formula & space group & system & lab value & theory & remark & result \\
\hline
Au$_{5}$Mn & Pmmn & ferromagnetically ordered & - & r2SCAN meta-GGA & - & reflectance at 589 nm 59.66 %; refractive index at 589 nm 1.467; extinction coefficient at 589 nm 2.909; extinction coefficient at 193 nm 1.438 \\
MnNi$_{4}$Pt$_{3}$ & P4/mmm & under biaxial strain of -0.5% in the (001) plane & - & DFT (PBEsol) & not the ground state & net moment 0.83 μB/atom \\
MgNSc$_{2}$ & P6$_{3}$/mmc & - & - & r2SCAN meta-GGA & - & lattice constant a 3.238 Å; lattice constant c 15.76 Å; density 2.976 g/cm³; mean distance to the nearest neighbour 2.482 Å; shortest distance from Mg to its first shell of neighbours 3.238 Å; longest distance from Mg to its first shell of neighbours 3.305 Å \\
I$_{6}$SnTl$_{2}$ & Fm$\bar{3}$m & - & - & r2SCAN meta-GGA & - & volume 41.5 Å³/atom \\
BaCu & Pnma & - & - & r2SCAN meta-GGA & - & density of states within about 0.2 eV of the Fermi level 0.617 states/eV per atom \\
Ga$_{2}$Hf$_{5}$N$_{3}$ & R$\bar{3}$m & - & - & PET-MAD-S 1.6 (machine-learned potential) & without LO-TO splitting & top optical phonon 531 cm-1 \\
CoNi$_{5}$Pt$_{2}$ & I4/mmm & +1.5% [001] uniaxial strain & - & OFR2 & - & net moment 0.71 μB/atom \\
CuSb$_{3}$Ta$_{2}$ & P$\bar{4}$m2 & - & - & SCAN+rVV10 & - & volume 19.1 Å³/atom \\
Ni$_{5}$Pt$_{4}$ & I4/mmm & under biaxial strain of +0.8% in the (001) plane & - & BEEF-vdW & - & density of states within about 0.2 eV of the Fermi level 1.561 states/eV per atom; spin polarisation near the Fermi level -58.11 %; largest spin moment on one atom 0.768 μB \\
Au$_{2}$BaP$_{4}$ & Fddd & - & volume 22.54 Å³/atom (293 K, diffraction) & r2SCAN meta-GGA & - & volume 23.2 Å³/atom \\
ordered BiSbSe$_{0.5}$Te$_{2.5}$ & Cm & - & - & PET-MAD-S 1.6+D3(BJ) (machine-learned potential) & - & energy of formation -0.24 eV/atom \\
MgNbRh$_{2}$ & Fm$\bar{3}$m & in the MgNbFe$_{2}$ lattice & - & PET-OMat-S (machine-learned potential) & - & elastic constant C11 313.6 GPa; elastic constant C12 322.6 GPa; elastic constant C44 119.0 GPa \\
ordered CsZnSb$_{0.5}$P$_{0.5}$ & P$\bar{6}$m2 & P$\bar{6}$m2 ordered phase, 50% dissimilar pairs & - & DFT (PBEsol) & - & volume 31.4 Å³/atom \\
CoNiO$_{6}$Sc$_{2}$ & P2$_{1}$/c & - & - & DFT (PBEsol) & doubtful: two programs disagree under PBEsol & density of states within about 0.4 eV of the Fermi level 0.474 states/eV per atom \\
CoMnRhSi & F$\bar{4}$3m & under biaxial strain of -3% in the (001) plane & - & MACE-MPA-0 (machine-learned potential) & - & energy relative to the unstrained cell 10.15 meV/atom; mean in-plane stress, positive in tension -3.823 GPa \\
Au$_{3}$Ta$_{2}$ & I4/mmm & +2% [100] uniaxial strain & - & r2SCAN meta-GGA & - & theoretical band gap 0.00 eV \\